First-principles data

α-quartz SiO2 [P3221] by GW (G0W0@PBE) => calculated band-gap energy 8.70 eV [expt.: band gap 9.0 eV (quartz, approximate)]
B2 Li1 Na1 O4 [I-4] by PET-OMat-S (machine-learned potential) => mean atomic volume 8.1 Å³/atom
Co1 Nb1 Pd1 Y1 [Amm2], under an applied pressure of 6 GPa by r2SCAN => unit-cell edge length a 4.033 Å, length of lattice vector b 3.213 Å, cell length c 10.58 Å, density 8.410 g/cm3, average nearest-neighbour interatomic distance 2.637 Å, mean Pd-site bond distance (CN = 11) 2.843 Å
Au7 Cu19 Fe2 [P4mm] by PBE => unit-cell edge length a 3.772 Å, cell length c 26.64 Å
Hf1 Pt1 S4 [P2/m], -1.2% (100) biaxial strain by HSE06@PBE => calculated min. direct gap 1.769 eV
Ba2 O3 Sr1 [P-3m1] by rigid-ion Morse (force field) => C44 49.23 GPa
MgGeO3 ilmenite by LDA => mean atomic volume 9.5 Å³/atom [expt.: volume 9.67 Å³/atom (diffraction)]
Hf1 La1 O6 Sr2 [Fm-3m] by LDA => formation energy -3.21 eV/atom
N1 Ti1 [P6_3/mmc] by PBEsol => mean atomic volume 9.3 Å³/atom [expt.: N1 Ti1 (Fm-3m): volume 9.51 Å³/atom (diffraction)]
Al3N2P [P3m1] by PET-OMat-S (machine-learned potential) (remark: without LO-TO splitting) => highest Γ-point phonon frequency 693 cm-1
Ge1 O4 Zr1 [P-4m2] by PBE (remark: without LO-TO splitting) => highest Γ-point phonon frequency 678 cm-1 [expt.: Ge1 O4 Zr1 (I41/a): highest zone-centre phonon 802 cm⁻¹ (powder, Raman spectroscopy)]
C4 Si3 Ti1 [P3m1], same cell size and shape as HfSi3C4 by HSE06 => calculated band-gap energy 1.69 eV
Ag1 Au2 Sb1 [P-6m2] by PBE => formation energy 0.11 eV/atom
cubic GeTe [Fm-3m] by HSEsol => calculated band-gap energy 0.59 eV [expt.: GeTe (R3m): optical gap 0.5 eV]
Nd1 Pt3 [Pm-3m] by PBEsol => net magnetization 0.68 Bohr magnetons per atom
Ni4 Pt2 Si3 [Amm2] by PBE => maximum first-shell Pt–neighbour separation r_max 2.432 Å
Ge1 Si1 Sn1 [C2/m] by PBEsol => formation energy 0.07 eV/atom
Bi1 La1 O1 S2, isolated sheet, in-plane εxx = εyy = +2% by PW91 => calculated band-gap energy 0.97 eV
2H-WTe2 [P63/mmc] by rev-vdW-DF2 (remark: without LO-TO splitting) => highest Γ-point phonon frequency 239 cm-1
Al3 Ni1 Ru2 [Pmmm], +2.25% [100] uniaxial strain by LDA => mean density of states in a window of roughly ±0.4 eV centred on EF 0.374 states/eV per atom
TaNb2WC4 [Pmm2] by LDA (remark: doubtful: it includes the strain energy of another functional's geometry) => formation energy -0.23 eV/atom
Pd1 Pt1 Si2 [Pmn2_1], -4.5% [100] uniaxial strain by r2SCAN => unit-cell edge length a 3.403 Å, length of lattice vector b 5.676 Å, cell length c 6.121 Å, density 10.04 g/cm3, average nearest-neighbour interatomic distance 2.435 Å, shortest Pd–X distance (X in the first shell) 2.431 Å
MgO [Pm-3n], -1% biaxial strain in the (001) plane by PBE => density 2.287 g/cm3, average nearest-neighbour interatomic distance 1.977 Å, shortest O–X distance (X in the first shell) 1.975 Å, maximum first-shell O–neighbour separation r_max 1.983 Å, εzz (z normal to the (001) plane) 0.551 % [expt.: unstrained MgO (Fm-3m): density 3.58 g/cm³ (Irtran 5)]
In1 O8 Sc3 Zn2 [R-3m] by PBE (remark: doubtful: it includes the strain energy of another functional's geometry) => formation energy -2.54 eV/atom